Computed values

According to PBE, C4 N2 Ta3 Ti3 [P4mm] (sheared by +3.6% between the [110] and [001] axes) has an electronic DOS in a window of about ±0.4 eV centered on the Fermi energy of 0.359 states/eV per atom, an E(ε) − E(0) of 7.276 meV atom⁻¹ and a stress in shear of 6.051 GPa.
At the PBE level, Cu1 In1 Se2 [Pmn2$_{1}$] (biaxial ε$_{∥}$ = +2%, (010) plane) shows an average volume per atom of 26 Å^3/atom. Experiment gives unstrained Cu1 In1 Se2 (I-42d) a volume of 24.24 Å³/atom (diffraction).
At the SCAN level, LaFeTe3 [Pm-3m] shows a total magnetic moment per atom of 0.6 μB/atom.
At the r²SCAN+rVV10 level, C3 Ge1 Sn4 [R3m] (biaxial ε$_{∥}$ = +2.4%, (0001) plane) shows an average volume per atom of 19 Å^3/atom.
At the LDA+U level, Ge1 Hf1 O8 Si2 [I$\bar{4}$m2] shows a theoretical E$_{g}$^dir of 1.309 eV.
At the PBEsol level, Al3 Co1 Cu1 [I4mm] (biaxial ε$_{∥}$ = -1%, (001) plane) shows a strain perpendicular to the (001) plane of 1.401 %.
According to LDA, Li2 Nb2 O7 Sr1 [I4/mmm] (+0.5% [001] uniaxial strain) has a directionally averaged hole effective mass (harmonic mean) of 1.671 m_e.
According to PBE, As1 Au1 Cl1 Sb1 [R3m] has a theoretical bandgap energy of 0.0 eV.
According to PBE, ferroelectric LiTaO3 [R3c] has a theoretical bandgap energy of 3.7 eV. Measurements on it find a band gap of 4.8 eV.
According to PET-OMat-S (machine-learned potential), N2 W1 Zr1 [P4/mmm] (external pressure of 4.5 GPa) has an average volume per atom of 11 Å^3/atom.
At the r²SCAN+D4 level, Ga3 In1 Se3 Te1 [P3m1] (+2% [11$\bar{2}$0] uniaxial strain) shows an E(ε) − E(0) of 2.520 meV atom⁻¹ and a uniaxial stress (tension positive) of 1.454 GPa.
At the revTPSS level, NbReS2Se2 [R3m] (+3% biaxial strain in the (0001) plane) (remark: doubtful: the average over energy may be far from the value at the Fermi level itself, and can even change the other way) shows an electronic DOS in a window of about ±0.2 eV centered on the Fermi energy of 0.646 states/eV per atom.
According to WC, Cr1 K1 S2 [R$\bar{3}$m] (AFM stacking of FM (10$\bar{1}$1) layers) has a total magnetic moment per atom of 0.0 μB/atom.
According to rSCAN, Mo1 S4 Sn1 [P3m1] has an electronic DOS in a window of about ±0.2 eV centered on the Fermi energy of 0.232 states/eV per atom.
According to PBEsol, Nb1 O10 Sb2 Ta1 [Pm] (+2.4% biaxial (001) strain at constant perpendicular cell length) has an average nearest-neighbour interatomic distance of 1.958 Å, a minimum distance from Nb to its nearest neighbors of 1.882 Å and a maximum distance from Nb to its first-shell neighbors of 2.270 Å.
At the rigid-ion Morse (force field) level, Mg1 O4 Si1 Zn1 [C2/m] (-3% strain along [010], no Poisson relaxation) shows an E(ε) − E(0) of 4.739 meV atom⁻¹ and a uniaxial stress (tension positive) of -5.103 GPa.
According to PBEsol, Ag3 Pt1 [Pm$\bar{3}$m] (biaxial ε$_{∥}$ = +2.25%, (001) plane) (remark: doubtful) has an electronic DOS in a window of about ±0.2 eV centered on the Fermi energy of 0.279 states/eV per atom.
At the MACE-MPA-0 (machine-learned potential) level, Hf2 O6 Sn1 Sr1 [Pmm2] shows a lowest zone-centre optic mode frequency (negative when imaginary) of 49.02 1/cm.
According to PET-OMat-S (machine-learned potential), Ag2 Ga1 In1 Te4 [Ama2] has an enthalpy of formation of -0.3 eV per atom.
According to PET-OMat-S (machine-learned potential), Au3 Br1 Cl2 I1 Rb1 [P4/mmm] (remark: doubtful: it relaxed to a cell whose proportions differ from the given one's by over 8%) has a lowest zone-centre optic mode frequency (negative when imaginary) of -90.98 1/cm.
At the PBEsol+U level, Mg2Zn3Se2Te3 [R3m] shows a conduction-band effective mass of 0.12 m_e.
According to PBEsol, Al1 Ga3 O6 [Cm] (biaxial ε$_{∥}$ = +2%, (010) plane) has an average volume per atom of 11 Å^3/atom.
At the PBE level, Ni4 Se1 Te3 [P$\bar{3}$m1] (P$\bar{3}$m1 ordering, 25% unlike pairs) shows an average volume per atom of 18 Å^3/atom.
According to PBEsol, Mo3 W2 [Fmmm] has an electronic DOS in a window of about ±0.2 eV centered on the Fermi energy of 0.543 states/eV per atom.